Formula & Symmetry & System & measured & Theory & Result \\
\hline
GeSn3 & Cmme & - & - & GFN1-xTB (tight binding) & highest zone-center phonon frequency of the computed cell 229.4 cm⁻¹ \\
CsRbIn2Br6 & Cm & - & - & r2SCAN meta-GGA & highest zone-center phonon frequency of the computed cell 230.4 cm⁻¹; mixing energy relative to CsInBr3 and RbInBr3 in the Imm2 structure 0.833 meV per atom \\
Lu3Bi2SbO6 & C2/m & - & - & SevenNet-0 (machine-learned potential) & highest zone-center phonon frequency of the computed cell 531.3 cm⁻¹; mixing energy relative to LuBiO2 and LuSbO2 in the R-3m structure -1.032 meV per atom \\
AlInSiS & Cc & - & - & r2SCAN meta-GGA & highest zone-center phonon frequency of the computed cell 468.5 cm⁻¹; mixing energy relative to Al2SiS and In2SiS in the I-42d structure -10.65 meV per atom \\
Ba3MgO4 & P63/mmc & - & - & PET-OMat-S (machine-learned potential) & highest zone-center phonon frequency of the computed cell 448.3 cm⁻¹ \\
CaCoOS & Cmc21 & +3% shear strain between [010] and [100] & unstrained CaCoOS (P63mc): ordered moment 2.72 μB (for Co, 8 K, neutron powder diffraction) & DFT (PBEsol) & highest zone-center phonon frequency of the computed cell 602.7 cm⁻¹; maximum atom-resolved spin moment 1.813 μ_B; strain energy per atom 1.620 meV per atom; shear stress τ 1.109 GPa \\
PdSiS3 & C2/m & - & - & optB88-vdW & highest zone-center phonon frequency of the computed cell 552.4 cm⁻¹ \\
fluorite CdF2 & Fm-3m & - & - & DFT (PBEsol) & highest zone-center phonon frequency of the computed cell 301.2 cm⁻¹ \\